LDA run on Mo3ZrN4 (#187) finished: DOS within ~0.2 eV of E_F = 0.443 states/eV per atom
PBE run on NaTl-type NaIn, biaxially strained by +2.4% in the (001) plane, cell otherwise fixed finished: calculated E_gap = 0.00 eV
LDA run on Li2PtIn (#216) finished: volume per atom = 15.1 Å^3/atom
r²SCAN run on ScInN2 (I-42d) finished: reciprocal of the direction-averaged inverse hole effective mass = 1.691 mₑ
PBEsol run on ordered Zr0.5Ti0.5N (#166) finished: volume per atom = 10.6 Å^3/atom
r²SCAN run on Nb finished: electron-phonon mass enhancement parameter λ = 1.581, electron mean free path at 300 K = 2.395 nm [experimental value: electron–phonon coupling constant 1.04 (bcc, tunnelling, proximity electron tunneling spectroscopy)]
PBEsol run on NbCu (#194) finished: volume per atom = 16.0 Å^3/atom
PBE run on Al3BP4 (#215) (remark: doubtful: it includes the strain energy of another functional's geometry) finished: excess enthalpy over a mechanical mixture of F-43m BP and F-43m AlP = 161.6 meV per atom
LDA run on α-AgGaO2 (remark: doubtful: it includes the strain energy of another functional's geometry) finished: ΔH_f = -1.51 eV/atom
PBEsol run on Al2GaP2As (#119) (remark: without LO-TO splitting) finished: maximum zone-center phonon frequency (no LO-TO splitting) = 438 1/cm
PBEsol run on antifluorite Li2S (Fm-3m) finished: lowest zone-center optical phonon frequency (negative if imaginary) = 336.7 1/cm
PBEsol run on Al3P2Sb (#119) finished: mass per unit volume = 3.168 g/cm³, ⟨d_NN⟩ = 2.437 Å, cell parameter a = 4.034 Å, cell parameter along the c axis = 17.05 Å, mean Al-site bond distance (CN = 4) = 2.471 Å
PBE0@PBE run on rhombohedral GeTe finished: calculated lowest direct bandgap = 1.189 eV
GW (G₀W₀@PBE) run on InGaAlP3 (#156) finished: calculated lowest direct bandgap = 1.848 eV
PBEsol run on Heusler MgNi2In finished: DOS within ~0.2 eV of E_F = 0.588 states/eV per atom, Fermi-surface average of v_F = 5.720 10⁵ m/s, isotropic shear modulus μ (Hill approximation) = 44.03 GPa, polycrystalline Young's modulus (Hill) = 117.9 GPa, c11 = 141.3 GPa, c12 = 112.5 GPa
PBEsol run on Ga3N2As (#119) finished: volume per atom = 14.5 Å^3/atom